Calculated properties

Compound, Symmetry, Case, Theory, Remark, Volume [Å³/atom], experiment
Ge₂Si₅, "Cm, monoclinic", pressurized to 2 GPa, MACE-MPA-0 (machine-learned potential), -, 20.7, -
SnPbS₂, "Cm, monoclinic", -, rev-vdW-DF2, -, 25.5, -
Ti2GaSi, P63/mmc, -, DFT (PBEsol), -, 16.7, -
Zn₃SnO₄, "P3m1, trigonal", pressurized to 8 GPa, PET-OMat-S (machine-learned potential), -, 12.9, -
NaInO, "P4/mmm, tetragonal", -, DFT (PBEsol), -, 16.6, -
PbSrAsI, "Pmm2, orthorhombic", -, PBEsol+D3(BJ), -, 43.2, -
Ni₂CoSi₆, "I4/mmm, tetragonal", +0.5% (110) biaxial strain, SevenNet-l3i5 (machine-learned potential), -, 13.1, -
In₂O, "Pn-3m, cubic", -, DFT-LDA, -, 20.5, -
Bi₂Sn₂Ni₃, "C2/m, monoclinic", -2% (010) biaxial strain, PET-OMat-S (machine-learned potential), -, 19.3, -
Al₂CuAg, "P2/m, monoclinic", -2.4% (001) biaxial strain, EAM (force field), doubtful: it relaxed to a cell whose proportions differ from the given one's by over 8%, 15.2, -
NbSi₃C₂Ge₂, "P3m1, trigonal", -, GFN1-xTB (tight binding), -, 15.3, -
rocksalt YSe, "Fm-3m, cubic", -2% (001) biaxial strain, DFT (PBE), -, 23.2, unstrained YSe (Fm-3m): volume = 23.19 Å³/atom (diffraction)
Al₅As₄Sb, "Cm, monoclinic", -, GFN1-xTB (tight binding), -, 22.3, -
GeSi7, R3, -, PET-OMAD-S (machine-learned potential), -, 18.3, -
KH₂PO₃S, "Cm, monoclinic", +1% (010) biaxial strain, PET-MAD-S 1.6 (machine-learned potential), -, 14.5, "unstrained KH2PO3S (Cm): volume = 14.40 Å³/atom (293 K, diffraction)"
Cs₃Cl₂Br, "Immm, orthorhombic", uniaxial strain ∥ [100]: -3.6%, vdW-DF-cx, -, 43.2, -
Al₂CuCo, "P4/mmm, tetragonal", pressurized to 10 GPa, PET-OMat-S (machine-learned potential), -, 11.7, -
Mo₃WS₆Se₂, "Pm, monoclinic", -, GFN1-xTB (tight binding), doubtful: it relaxed to a cell whose proportions differ from the given one's by over 8%, 18.0, -
CoMnNb₂Sb₂, "R3m, rhombohedral", uniaxial strain ∥ [11-20]: -1.5%, SevenNet-0 (machine-learned potential), -, 17.9, -
Ni4SiGe3, Pm, -0.8% biaxial strain in the (100) plane, DFT (PBEsol), -, 12.7, -
CuAu-type PtNi, -, -, PET-OMat-S (machine-learned potential), -, 13.3, -
Nb₂Ca₄O₉, "P-3m1, trigonal", -, DFT (PBE), -, 14.5, -
ZnSiN₂, "R3m, rhombohedral", -, PET-OMat-S (machine-learned potential), -, 10.8, -
Ga₈Te₄Se₃S, "P3m1, trigonal", -, r2SCAN+D3(BJ), -, 26.9, -